{"compound": "NbWAl10", "space_group": "#149", "method": "MACE-MPA-0 (machine-learned potential)", "average volume per atom [Å^3/atom]": 15.4}
{"compound": "Cs2MoCdF6", "space_group": "#225", "method": "DFT (PBE)", "average volume per atom [Å^3/atom]": 25.0}
{"compound": "PbBr2", "space_group": "#64", "system": "+2% isotropic strain within the (001) plane", "method": "DFT-LDA", "average volume per atom [Å^3/atom]": 33.6, "experiment": "unstrained PbBr2 (Pnma): volume = 30.34 Å³/atom (diffraction)"}
{"compound": "YNbO4", "space_group": "#119", "system": "ε_[110] = +2%, uniaxial", "method": "DFT (PBEsol)", "average volume per atom [Å^3/atom]": 14.6, "experiment": "unstrained YNbO4 (C2/c): volume = 12.36 Å³/atom (diffraction)"}
{"compound": "Se", "space_group": "#51", "method": "r²SCAN+D3(BJ)", "average volume per atom [Å^3/atom]": 23.0, "experiment": "Se (P21/c): volume = 30.28 Å³/atom (diffraction)"}
{"compound": "Sr2SnTiO6", "space_group": "#123", "method": "AM05+U", "average volume per atom [Å^3/atom]": 12.8}
{"compound": "alpha-Si3N4", "space_group": "P31c", "system": "-1% biaxial strain in the (10-10) plane", "method": "GFN1-xTB (tight binding)", "average volume per atom [Å^3/atom]": 11.3, "experiment": "unstrained Si3N4 (P31c): volume = 10.49 Å³/atom (diffraction)"}
{"compound": "ordered Ta0.4Nb0.6N", "space_group": "#187", "method": "PET-OMat-S (machine-learned potential)", "average volume per atom [Å^3/atom]": 11.0}
{"compound": "Na2PdBr3Cl", "space_group": "#38", "method": "SevenNet-l3i5 (machine-learned potential)", "average volume per atom [Å^3/atom]": 28.3}
{"compound": "cubic diamond (C)", "system": "P = 1.5 GPa", "method": "PET-OMAD-S (machine-learned potential)", "average volume per atom [Å^3/atom]": 5.6, "experiment": "C (Fd-3m) at ambient pressure: volume = 5.67 Å³/atom (diffraction)"}
{"compound": "FeZn3C4", "space_group": "#71", "method": "LAK", "average volume per atom [Å^3/atom]": 10.3}
{"compound": "CoAgCu", "space_group": "#44", "system": "P = 9 GPa", "method": "DFT (PBEsol)", "average volume per atom [Å^3/atom]": 12.3}
{"compound": "wurtzite BeTe", "method": "PBE+D3", "average volume per atom [Å^3/atom]": 22.3}
{"compound": "Ba2ZrTaO6", "space_group": "#123", "method": "MACE-MPA-0 (machine-learned potential)", "average volume per atom [Å^3/atom]": 14.8}
{"compound": "Ru3Ni2", "space_group": "#123", "method": "DFT (PBE)", "average volume per atom [Å^3/atom]": 12.7}
{"compound": "ZrHf2SiO8", "space_group": "P2", "method": "MS2", "average volume per atom [Å^3/atom]": 10.8}
{"compound": "Zn3GeO4", "space_group": "R3m", "system": "+1% biaxial strain in the (0001) plane", "method": "r²SCAN+rVV10", "average volume per atom [Å^3/atom]": 12.2}
{"compound": "baddeleyite-type TiO2", "space_group": "#14", "method": "PET-OMat-S (machine-learned potential)", "average volume per atom [Å^3/atom]": 10.0, "experiment": "volume = 8.68 Å³/atom (diffraction)"}
{"compound": "Ni2Ge", "space_group": "#62", "method": "DFT (PBE)", "average volume per atom [Å^3/atom]": 12.0}
{"compound": "NaScF4", "space_group": "R-3m", "method": "r2SCAN meta-GGA", "average volume per atom [Å^3/atom]": 12.0, "experiment": "NaScF4 (P31): volume = 12.50 Å³/atom (293 K, diffraction)"}
{"compound": "ZrSiSe4", "space_group": "#115", "system": "P = 0.5 GPa", "method": "DFT (PBEsol)", "average volume per atom [Å^3/atom]": 22.1}
{"compound": "In5PAs4", "space_group": "I-4m2", "system": "-1.5% uniaxial strain along [110]", "method": "r2SCAN meta-GGA", "average volume per atom [Å^3/atom]": 27.8}
{"compound": "Mn2PdZn", "space_group": "P4/mmm", "method": "rVV10", "average volume per atom [Å^3/atom]": 14.6}
{"compound": "Ba2CeTiO6", "space_group": "#123", "method": "MACE-MPA-0 (machine-learned potential)", "average volume per atom [Å^3/atom]": 15.4}
{"compound": "ZrSiTe", "space_group": "#129", "method": "PET-MAD-S 1.6 (machine-learned potential)", "remark": "doubtful: it relaxed to a cell whose proportions differ from the given one's by over 8%", "average volume per atom [Å^3/atom]": 23.2, "experiment": "volume = 21.58 Å³/atom (diffraction)"}
{"compound": "ordered AlP0.5As0.5", "space_group": "#5", "method": "PET-MAD-S 1.6 (machine-learned potential)", "average volume per atom [Å^3/atom]": 21.7}
{"compound": "tetragonal TiH2", "method": "DFT (PBEsol)", "average volume per atom [Å^3/atom]": 7.0, "experiment": "volume = 7.25 Å³/atom (diffraction)"}
{"compound": "In2NiSn", "space_group": "#156", "method": "DFT (PBE)", "average volume per atom [Å^3/atom]": 22.9}
{"compound": "LiLaAg2", "space_group": "P4/mmm", "system": "-1.6% uniaxial strain along [110]", "method": "DFT (PBEsol)", "average volume per atom [Å^3/atom]": 22.3}
{"compound": "ceria (CeO2)", "space_group": "Fm-3m", "system": "-2% uniaxial strain along [110]", "method": "PET-OMat-S (machine-learned potential)", "average volume per atom [Å^3/atom]": 13.5, "experiment": "unstrained CeO2 (Fm-3m): volume = 13.20 Å³/atom (diffraction)"}
{"compound": "PdPt5Al6", "space_group": "#12", "method": "DFT (PBEsol)", "average volume per atom [Å^3/atom]": 14.3}
{"compound": "Bi2SeTe2", "space_group": "#166", "method": "DFT-LDA", "average volume per atom [Å^3/atom]": 30.6}